Computed values

| Compound | Space group | System | Method | Average volume per atom [Å3/atom] | measured |
|---|---|---|---|---|---|
| Mg2GeO4 | Imma | uniaxial [001] strain of -1% | rigid-ion Morse (force field) | 10.5 | unstrained Mg2GeO4 (Fd-3m): volume = 10.01 Å³/atom (diffraction) |
| In3As2 | R-3m | - | GGA-PBEsol | 23.8 | - |
| NiAs-type MgSe | - | +2% biaxial strain parallel to (0001) | GGA-PBEsol | 20.9 | - |
| LuSiS | P4/nmm | - | MACE-MPA-0 (machine-learned potential) | 18.6 | - |
| Sr4Sn2Si3Ge | Cm | - | r²SCAN | 27.4 | - |
| CaHgO2 | R-3m | +1.5% uniaxial strain along [11-20] | HSE | 17.8 | - |
| In2AlAs2Sb | I-4m2 | pressure: 1.5 GPa | GGA-PBEsol | 27.5 | - |
| NiPtF6 | R-3 | - | SevenNet-l3i5 (machine-learned potential) | 12.9 | volume = 12.00 Å³/atom (diffraction) |
| Zr2CO | P4/mmm | - | rev-vdW-DF2 | 12.4 | - |
| fluorite-type PtSn2 | Fm-3m | -1.2% biaxial strain in the (110) plane | OFR2 | 22.2 | unstrained PtSn2 (Fm-3m): volume = 22.25 Å³/atom (diffraction) |
| FeSn | Cmmm | - | GGA-PBEsol | 17.1 | FeSn (P6/mmm): volume = 18.15 Å³/atom (diffraction) |
| ZrNbMo | P3m1 | - | WC | 18.0 | - |